DFT results

Calculations on VFeSb (space group P6₃/mmc, #194) with r2SCAN meta-GGA yield an atomic volume of 15.0 Å^3/atom. Calculations on ZrAg₄ (space group C2/m, #12) with DFT-LDA yield an atomic volume of 16.9 Å^3/atom. Calculations on Sc₂Zr₃N₄ (space group P3̄m1, #164) with DFT (PBEsol) yield an atomic volume of 12.8 Å^3/atom. With Stillinger-Weber (force field), we obtain for ordered Hg₀.₂Zn₀.₈Te (space group R3m, #160) an atomic volume of 29.4 Å^3/atom. With DFT (PBEsol), we obtain for ordered In₀.₆Ga₀.₄As₀.₁P₀.₅Sb₀.₄ (space group C2, #5) (remark: doubtful: it relaxed to a cell whose proportions differ from the given one's by over 8%) an atomic volume of 26.9 Å^3/atom. Calculations on USbS (space group P4/nmm, #129) with SevenNet-l3i5 (machine-learned potential) yield an atomic volume of 23.3 Å^3/atom. Calculations on Nb2WCu2Al4 (space group Cm) with SevenNet-l3i5 (machine-learned potential) yield an atomic volume of 15.4 Å^3/atom. In experiments on AgAl (R-3m), the volume is 17.18 Å³/atom (diffraction). Calculations on AgAl (space group P2₁/m, #11) with PET-OMat-S (machine-learned potential) yield an atomic volume of 17.3 Å^3/atom. With DFT (PBEsol), we obtain for Al5Sb3Se3 (space group Pmm2) an atomic volume of 28.1 Å^3/atom. Calculations on CsTl₂NbSe₄ (space group I4̄2m, #121) with HSE06 hybrid DFT yield an atomic volume of 35.4 Å^3/atom. Calculations on BeHg₃S₄ (space group P4̄3m, #215) with r2SCAN meta-GGA yield an atomic volume of 22.6 Å^3/atom. With DFT (PBEsol), we obtain for Ta₂NbRu₂Cu (space group P4mm, #99) an atomic volume of 15.3 Å^3/atom. With MACE-MPA-0 (machine-learned potential), we obtain for Ti₂CO (space group P4/mmm, #123) an atomic volume of 9.9 Å^3/atom. When CoAsS (Pca21) is measured, the volume is 14.51 Å³/atom (diffraction). Calculations on cobalt sulfarsenide (space group Pca2₁, #29) with HSE06 hybrid DFT yield an atomic volume of 14.2 Å^3/atom. Measurements on RaF2 (Fm-3m) find a volume of 21.52 Å³/atom (diffraction). Calculations on fluorite-type radium fluoride with PET-MAD-S 1.6+D3(BJ) (machine-learned potential) yield an atomic volume of 22.3 Å^3/atom. Calculations on Al₂TeSeS₃ (space group Cm, #8) with SevenNet-0+D3(BJ) (machine-learned potential) yield an atomic volume of 23.7 Å^3/atom. With r2SCAN meta-GGA, we obtain for In5CN4 (space group I4/m) an atomic volume of 12.9 Å^3/atom. Calculations on CdHg₂Te₃ (space group Cmc2₁, #36) with DFT (PBEsol) yield an atomic volume of 34.5 Å^3/atom. With HSE06 hybrid DFT, we obtain for Li₂SrSnSe₄ (space group I4̄2m, #121) an atomic volume of 25.6 Å^3/atom. With MACE-MPA-0 (machine-learned potential), we obtain for MgCd3Se3Te (space group P3m1) an atomic volume of 31.2 Å^3/atom. As measured, GaTe (C2/m) has a volume of 29.94 Å³/atom (diffraction). Calculations on rock-salt GaTe (space group Fm-3m) with MACE-MPA-0 (machine-learned potential) yield an atomic volume of 26.0 Å^3/atom. With MACE-MPA-0 (machine-learned potential), we obtain for Ga₃NPSb (space group Cm, #8) an atomic volume of 19.7 Å^3/atom. With r2SCAN meta-GGA, we obtain for Mg₂AgInSe₄ (space group Cm, #8) an atomic volume of 27.1 Å^3/atom. With r²SCAN+D3(BJ), we obtain for HfTaTe (space group P4/nmm, #129) an atomic volume of 22.7 Å^3/atom. With r2SCAN meta-GGA, we obtain for Ba₃In₂AsP₃ (space group Cm, #8) an atomic volume of 30.5 Å^3/atom. Calculations on Ag₂ZnSiS₄ (space group C2, #5) with PET-MAD-S 1.6+D3(BJ) (machine-learned potential) yield an atomic volume of 20.4 Å^3/atom. With SOGGA, we obtain for Sc₄Pd₂HgIn (space group C2/m, #12) an atomic volume of 19.3 Å^3/atom. Calculations on LiCaSb (space group Pnma, #62) with DFT (PBEsol) yield an atomic volume of 23.8 Å^3/atom. Calculations on InSiS₃ (space group P3̄1m, #162) with DFT-LDA yield an atomic volume of 20.7 Å^3/atom. Calculations on Mo2SSe2Te (space group Cm) with rVV10 yield an atomic volume of 22.1 Å^3/atom. With r2SCAN meta-GGA, we obtain for RhPdO2 (space group R-3m) an atomic volume of 12.1 Å^3/atom. With HSE06 hybrid DFT, we obtain for La₂Pt₃MnSi₄ (space group P4̄m2, #115) an atomic volume of 18.4 Å^3/atom.